CsYSeTe [R3m] was studied in PET-MAD-S 1.6 (machine-learned potential), where its atomic volume equals 36.1 Å³/atom.

Within PET-OMAD-S (machine-learned potential), VNb₂ [I4/mmm] is found to have an atomic volume of 16.0 Å³/atom.

Within HSE, Cu₂In [C2/c] ((010) biaxial strain, ε = +2.4%) is found to have an atomic volume of 15.6 Å³/atom.

Within r2SCAN+D3(BJ), BaZnO2 [P3121] is found to have an atomic volume of 16.6 Å³/atom. In experiments on BaZnO2 (P3121), the volume is 17.00 Å³/atom (diffraction).

Within r2SCAN+rVV10, RuSeF [P3m1] is found to have an atomic volume of 16.2 Å³/atom.

AgPtCuAl [Pmmm] was studied in rev-vdW-DF2, where its atomic volume equals 14.5 Å³/atom.

Within r2SCAN+D3(BJ), BrF5 [Cmc21] (at 4.5 GPa) is found to have an atomic volume of 12.5 Å³/atom.

Within MS0, Pt3Pd2 [P-3m1] is found to have an atomic volume of 14.6 Å³/atom.

Within HSE, Hf2VMo2 [R-3m] (+1.2% uniaxial strain along [11-20]) is found to have an atomic volume of 17.4 Å³/atom.

LiScRhAs [F-43m] was studied in MS2, where its atomic volume equals 14.7 Å³/atom.

Within PET-MAD-S 1.6 (machine-learned potential), ordered Hg₀.₁₂₅Zn₀.₈₇₅Se [P3m1] is found to have an atomic volume of 23.5 Å³/atom.

Y₃NbO₇ [Cmcm] was studied in HSE, where its atomic volume equals 13.0 Å³/atom.

Ti₂PtNiGe₂ [R3m] (uniaxially strained by -2% along [0001]) was studied in GGA-PBEsol, where its atomic volume equals 15.8 Å³/atom.

Ge₂C₃ [R3m] was studied in LDA, where its atomic volume equals 10.3 Å³/atom.

alpha-LiIO₃ (at p = 10 GPa) was studied in GGA-PBEsol, where its atomic volume equals 10.9 Å³/atom. In the lab, LiIO3 (P63) at ambient pressure shows a volume of 13.44 Å³/atom (diffraction).

Fr₄ZnAs₂ [R-3m] was studied in r²SCAN, where its atomic volume equals 48.1 Å³/atom.

LuMoO₄Cl [P-1] was studied in r²SCAN, where its atomic volume equals 16.7 Å³/atom.

L12 Pt3Pb [Pm-3m] was studied in HSE, where its atomic volume equals 16.9 Å³/atom. When Pt3Pb (Pm-3m) is measured, the volume is 16.71 Å³/atom (diffraction).

Within MACE-MPA-0 (machine-learned potential), YScSi [I4/mmm] is found to have an atomic volume of 22.9 Å³/atom.

Within rVV10, ClF₅ [Cmc2₁] is found to have an atomic volume of 14.0 Å³/atom.

Within HSE, CrMoRu [Imma] is found to have an atomic volume of 13.6 Å³/atom.

Y₂Ni₆B [Fm-3m] was studied in SevenNet-l3i5 (machine-learned potential), where its atomic volume equals 13.2 Å³/atom.

Within rSCAN, ScCuRhSi₂ [I-4m2] is found to have an atomic volume of 15.0 Å³/atom.

Within r2SCAN+D4, Ba₂ZnH₆ [P-3m1] ((0001) biaxial strain, ε = +1.2%) is found to have an atomic volume of 13.4 Å³/atom.

Within GGA-PBEsol, TiMo3Si2 [Fmm2] is found to have an atomic volume of 14.4 Å³/atom.

Within r2SCAN+D3(BJ), Be₄Se₃O [Amm2] is found to have an atomic volume of 14.6 Å³/atom.

zinc blende GaN (uniaxially strained by +3% along [111]) was studied in GGA-PBEsol, where its atomic volume equals 11.6 Å³/atom. Measurements on unstrained GaN (P63mc) find a volume of 11.52 Å³/atom (diffraction).

RbKCsTiOF₅ [Imm2] was studied in SevenNet-l3i5 (machine-learned potential), where its atomic volume equals 21.7 Å³/atom.

Within r²SCAN, ordered GaAs₀.₂₅Sb₀.₇₅ [P-4m2] (remark: doubtful: two programs disagree under PBEsol) is found to have an atomic volume of 27.3 Å³/atom.

CrSnO₂ [P6₃/mmc] was studied in PET-OMat-S (machine-learned potential), where its atomic volume equals 13.9 Å³/atom.

Within r²SCAN, Pb₂H₂O₂ClBr [P3m1] is found to have an atomic volume of 19.5 Å³/atom.

Within GGA-PBEsol, La₃PSeS [C2] is found to have an atomic volume of 26.1 Å³/atom.